Computed values

LAK gives Cd₈SeTe₇ (space group Pmm2) (on the lattice of Hg8SeTe7) a mean electron effective mass of 0.10 m_e.
SCAN predicts that FrLiHgTe₂ (space group I4̄m2) has a mean electron effective mass of 0.11 m_e.
HSE predicts that BaAu2 (space group P6/mmm) (on the lattice of BaGe2) (remark: doubtful) has a mean Fermi velocity of 5.719 10⁵ m/s.
r²SCAN gives MgSnBr6 (space group P312) a bulk modulus of 31 GPa.
MACE-MPA-0 (machine-learned potential) predicts that Mn14CrCo (space group P4/mmm) (at 12 GPa) has a volume of 10 Å³/atom.
optB88-vdW gives IrCu₅ (space group R32) (remark: doubtful: it includes the strain energy of another functional's geometry) a formation energy of 0.1 eV/atom.
r²SCAN+rVV10 gives Pt3Ni3Cd2 (space group Pmmm) a density of states within about 0.2 eV of the Fermi level of 0.635 states/eV per atom, a spin polarisation near the Fermi level of -46.49 % and a largest spin moment on one atom of 0.770 μB.
PBEsol+DMFT gives ZrTa₂Fe₃ (space group P4/mmm) a largest lasting moment of a d shell in the paramagnet of 0.698 μB, a largest instantaneous moment of a d shell of 1.827 μB and a mass enhancement of the quasiparticles of 1.935.
r²SCAN predicts that NaAsF4 (space group Pmn21) (remark: doubtful) has a hole mass (harmonic mean over directions) of 3.317 m_e.
r²SCAN+rVV10 predicts that BaFeS₂O₈ (space group P3̄m1) (+1.5% uniaxial strain along [0001]) has a largest spin moment on one atom of 3.611 μB.
MACE-MPA-0 (machine-learned potential) predicts that Y6RuO12 (space group R-3) has a bulk modulus of 137 GPa.
PET-OMat-S (machine-learned potential) predicts that Ga₂BNAs₂ (space group P3m1) (remark: without LO-TO splitting) has a highest zone-center phonon frequency of 834 cm-1.
r²SCAN gives AgAlSTe (space group C2) (C2 order) a formation energy of -0.6 eV/atom.
optB88-vdW gives UPb (space group P4/mmm) (remark: doubtful: it includes the strain energy of another functional's geometry) a formation energy of 0.4 eV/atom. When UPb (phase not stated) is measured, the formation enthalpy is -0.195 eV/atom (298 K).
PET-OMAD-S (machine-learned potential) predicts that LuPd3 (space group Pm-3m) has a bulk modulus of 153 GPa.
r²SCAN gives Cs₂InH₅ (space group P4/mmm) a hole mass (harmonic mean over directions) of 0.808 m_e, a shear modulus (Hill average) of 11.84 GPa, a Young's modulus (Hill average) of 28.69 GPa, an elastic constant C11 of 33.65 GPa and an elastic constant C12 of 0.43 GPa.
evGW@r²SCAN predicts that Mg₂AgAlTe₄ (space group I4̄2m) (-0.5% biaxial strain in the (100) plane) has a calculated band gap of 3.3 eV.
r²SCAN+SOC predicts that RuCu₅ (space group P4/mmm) has a formation energy of 0.1 eV/atom.
OFR2 predicts that PtCu₈ (space group I4/mmm) has a calculated band gap of 0.0 eV.
r²SCAN+SOC gives monoclinic InSe (space group C2/m) a calculated smallest direct gap of 1.619 eV. As measured, InSe (rhombohedral, R3m) has a smallest direct gap of 1.35 eV.
PET-OMAD-S (machine-learned potential) predicts that Na₄HClBr₂ (space group P2/m) has a volume of 23 Å³/atom.
PET-OMat-S (machine-learned potential) predicts that Sc₂IrCo (space group P4/mmm) has a shear modulus (Hill average) of 65.71 GPa, a Young's modulus (Hill average) of 170.1 GPa, an elastic constant C11 of 225.6 GPa, an elastic constant C12 of 86.69 GPa, an elastic constant C13 of 97.62 GPa and an elastic constant C33 of 228.0 GPa.
MACE-MPA-0 (machine-learned potential) predicts that LaMn₂Sn₂ (space group I4/mmm) (remark: not the ground state) has a bulk modulus of 67 GPa.
GGA-PBEsol gives GdMn₂Si₂ (space group I4/mmm) a lattice constant a of 3.858 Å, a lattice constant c of 10.26 Å, a density of 7.032 g/cm³, a mean distance to the nearest neighbour of 2.470 Å, a shortest distance from Si to its first shell of neighbours of 2.338 Å and a longest distance from Si to its first shell of neighbours of 2.489 Å. As measured, GdMn2Si2 (I4/mmm) has a = 3.948, c = 10.468 Å (powder X-ray diffraction).
r²SCAN predicts that HfTi2Cr2N5 (space group R3m) (-2.4% biaxial strain in the (10-10) plane) has a net magnetic moment of 0.4 μB/atom.
r²SCAN+rVV10 gives C₉Fe₃O₉Te₂ (space group P1̄) (at 1 GPa) (remark: doubtful) a hole mass (harmonic mean over directions) of 4.524 m_e.
r²SCAN predicts that Ta2Mo5 (space group C2/m) has a density of 12.31 g/cm³, a mean distance to the nearest neighbour of 2.736 Å, a lattice constant a of 10.11 Å, a lattice constant b of 3.188 Å, a lattice constant c of 7.121 Å and a β of the conventional cell of 98.05 °.
GGA-PBEsol predicts that BaMg₂Si₂O₇ (space group C2/c) (+1% uniaxial strain along [100]) has a static dielectric constant of 10.
GGA-PBEsol predicts that Y₃Rh₂PtIn₃ (space group P6̄2m) has a volume of 21 Å³/atom.
HSE06+D3 gives ScTaS₄ (space group P2/m) (+2.4% biaxial strain in the (100) plane) a calculated band gap of 0.9 eV.
r²SCAN predicts that Mo₃RuCN (space group Imm2) (+0.5% uniaxial strain along [100]) has an energy relative to the unstrained cell of 0.405 meV/atom and a uniaxial stress, positive in tension of 2.338 GPa.
BEEF-vdW predicts that CrPt₃S₈ (space group C2/m) has a net magnetic moment of 0.2 μB/atom.